| Crystal | Space group | Functional | Average volume per atom [A^3/atom] | experiment |
|---|---|---|---|---|
| orthorhombic Cu5K2Te5 | Cmcm, #63 | r2SCAN | 25.9 | - |
| orthorhombic TiHfH3 | Pma2, #28 | r2SCAN | 9.3 | - |
| Pr2CuIn | Fm-3m | r2SCAN | 27.2 | - |
| rhombohedral Na3K3H2Te2 | R-3m, #166 | r2SCAN | 25.8 | - |
| monoclinic AuPd2K3H7 | P2/m, #10 | r2SCAN+rVV10 | 13.9 | - |
| hexagonal ZnCaSi | P63/mmc, #194 | r2SCAN | 21.0 | - |
| triclinic WNbKO6 | P1, #1 | r2SCAN | 15.7 | - |
| orthorhombic ZnSb2O3Cl2 | Pnma, #62 | r2SCAN+D4 | 19.2 | volume = 19.29 Å³/atom (298 K, diffraction) |
| monoclinic La6B2C3Br3 | P2/m, #10 | r2SCAN | 23.4 | - |
| NaNbTe2 | P63/mmc | r2SCAN+rVV10 | 25.1 | - |
| cubic dicalcium silicide | - | r2SCAN | 30.6 | - |
| orthorhombic In2ZnCl4 | Pnma, #62 | r2SCAN+rVV10 | 28.3 | - |
| triclinic PdCu2Cs4S6 | P-1, #2 | r2SCANh | 29.3 | - |
| rhombohedral Cu3Na2KP2 | R-3m, #166 | r2SCAN+rVV10 | 19.1 | - |
| cubic SnNa | I213, #199 | r2SCAN | 26.3 | SnNa (I41/acd): volume = 29.85 Å³/atom (295 K, diffraction) |
| trigonal TiNiBa2O6 | P-3m1, #164 | r2SCAN+rVV10 | 13.7 | - |